DFT results

InMo3Se3 (No. 176) | HSE03 | theoretical band-gap energy: 0.00 eV [experiment: band gap 0 eV (a metal, no gap)]
Ge2In2O5 (No. 164) | r2SCAN | theoretical band-gap energy: 0.52 eV
AuNaBr2 (No. 166), at a pressure of 1 GPa | PBEsol | theoretical band-gap energy: 0.74 eV
V2AlC MAX phase (P63/mmc) | PBEsol | theoretical band-gap energy: 0.00 eV [experiment: band gap 0 eV (MAX phase, a metal, no gap)]
VTaO5 (No. 6), same cell size and shape as TaNbO5 | PBEsol | theoretical band-gap energy: 0.50 eV
MgSnO2 (No. 99) | HSE06@PBE | theoretical band-gap energy: 2.45 eV
Sn3HfZr2O9 (Cmmm) | PBEsol | theoretical band-gap energy: 1.65 eV
Ca2BaPAs (No. 99) | HSE06 | theoretical band-gap energy: 2.31 eV
ordered Mg0.5Cd0.5S (No. 156), at a pressure of 4 GPa | mBJ | theoretical band-gap energy: 3.66 eV
Fe3InO6 (No. 146) | LDA | theoretical band-gap energy: 0.32 eV
SrTiO3 (strontium titanate) (No. 160) | GW (G0W0@PBE) | theoretical band-gap energy: 3.37 eV [experiment: SrTiO3 (Pm-3m): band gap 3.2 eV (powder, photoelectrochemical photocurrent spectrum)]
Cu2Ir (No. 139), -1.5% (110) biaxial strain, out-of-plane dimension fixed | PBEsol | theoretical band-gap energy: 0.00 eV
Sb2SeTe2, atomically thin sheet, biaxial strain ε_∥ = +3% | HSE06 | theoretical band-gap energy: 0.92 eV
ordered Mg0.5Hg0.5Se (No. 156) | HSE06 | theoretical band-gap energy: 1.19 eV
SnSc2BaO6 (No. 155), at a pressure of 16 GPa | revPBE | theoretical band-gap energy: 1.42 eV
Cu2AgSb (No. 216), at a pressure of 6 GPa | SCAN | theoretical band-gap energy: 0.00 eV
ZnCdMgSe3 (No. 156) | PBE+D3 | theoretical band-gap energy: 0.00 eV
B11 ZrAg (P4/nmm) | rev-vdW-DF2 | theoretical band-gap energy: 0.00 eV
Mg2SSe (P3m1) | HSE06@PBE | theoretical band-gap energy: 3.67 eV
HfZr3O8 (C222), +2.25% biaxial strain in the (001) plane | PBE | theoretical band-gap energy: 3.98 eV
wurtzite lithium bromide | PBEsol | theoretical band-gap energy: 4.83 eV [experiment: LiBr (Fm-3m): band gap 7.6 eV]
ordered CdS0.5Se0.5 (No. 156) | LDA | theoretical band-gap energy: 0.52 eV
SnSi2C3 (No. 186) | GLLB-SC | theoretical band-gap energy: 2.07 eV
ordered Ba0.5Sr0.5ZrO3 (No. 123) | HSE06@PBE | theoretical band-gap energy: 5.13 eV
cubic zinc sulfide | GW (G0W0@PBE) | theoretical band-gap energy: 3.15 eV [experiment: band gap 3.68 eV (zinc blende, direct, bulk)]
MgNaKF4 (No. 107), biaxially strained by -3.6% in the (001) plane | HSE06@PBE | theoretical band-gap energy: 8.61 eV
cubic lead titanate | PBE+U | theoretical band-gap energy: 1.97 eV
Ca2SrF6 (No. 164) | GW (G0W0@PBE) | theoretical band-gap energy: 10.33 eV
ordered Sn0.75Si0.25O2 (No. 10), at a pressure of 10 GPa | r2SCAN | theoretical band-gap energy: 2.72 eV
ordered AlSe0.5S0.5 (No. 187), biaxially strained by +1.6% in the (0001) plane | revPBE+D3(BJ) | theoretical band-gap energy: 1.13 eV
AuNi7 (No. 225), same cell size and shape as CuNi7 | revPBE | theoretical band-gap energy: 0.00 eV
GaN (gallium nitride) (No. 194) | GW (G0W0@PBEsol) | theoretical band-gap energy: 2.05 eV [experiment: GaN (adamantine): band gap 3.4 eV (300 K)]